First-principles data

At the DFT (PBEsol) level, cubic AgBC$_4$P$_4$ (P$\bar{4}$3m, No. 215) shows a volume of 26.7 Å^3/atom.
According to PET-MAD-S 1.6 (machine-learned potential), La2PtAu (Amm2) has a volume of 26.3 Å^3/atom.
According to DFT (LDA), tetragonal ZnAt$_2$ (P4$_2$/nmc, No. 137) has a volume of 37.1 Å^3/atom.
At the optB88-vdW level, orthorhombic distrontium cuprate (Sr$_2$CuO$_3$) (Immm, No. 71) shows a volume of 14.8 Å^3/atom. In experiments on it, the volume is 14.54 Å³/atom (diffraction).
According to SG4, tetragonal TaNbAg (P4/nmm, No. 129) has a volume of 17.3 Å^3/atom.
At the rVV10 level, beta-vanadium pentoxide (under biaxial strain of +2.4% in the (001) plane) shows a volume of 11.9 Å^3/atom. In experiments on unstrained V2O5 (Pmmn), the volume is 12.80 Å³/atom (292 K, diffraction).
According to DFT (LDA), rhombohedral ZrSn$_3$Te$_8$ (R$\bar{3}$m, No. 166) has a volume of 30.5 Å^3/atom.
At the DFT (LDA) level, tetragonal dimanganese phosphide (Mn$_2$P) (I4/mcm, No. 140) shows a volume of 10.2 Å^3/atom. Experimentally, Mn2P (P-62m) has a volume of 12.26 Å³/atom (diffraction).
At the PET-OMAD-S (machine-learned potential) level, bcc lithium (+2.4% axial strain in the [001] direction) shows a volume of 20.2 Å^3/atom. As measured, unstrained Li (Im-3m) has a volume of 21.61 Å³/atom (293 K, diffraction).
According to hybrid DFT (HSE06), tetragonal NbSiP (P4/nmm, No. 129) has a volume of 14.9 Å^3/atom.
According to DFT (LDA), Be4S3O (P-43m) has a volume of 11.8 Å^3/atom.
At the DFT (LDA) level, Heusler NbRu$_2$Al (-0.8% axial strain in the [001] direction) shows a volume of 14.1 Å^3/atom. In the lab, unstrained NbRu2Al (Fm-3m) shows a volume of 14.43 Å³/atom (diffraction).
According to DFT (r2SCAN), Be2STe (I-42d) has a volume of 18.2 Å^3/atom.
At the DFT (r2SCAN) level, Sr3CuAg2As3 (R32) (at 2 GPa) shows a volume of 23.6 Å^3/atom.
At the MACE-MPA-0+D3(BJ) (machine-learned potential) level, monoclinic Y$_2$ScAg$_3$O$_6$ (C2/m, No. 12) shows a volume of 15.7 Å^3/atom.
According to hybrid DFT (HSE06), tetragonal CuHf$_2$As$_3$ (P$\bar{4}$m2, No. 115) has a volume of 18.1 Å^3/atom.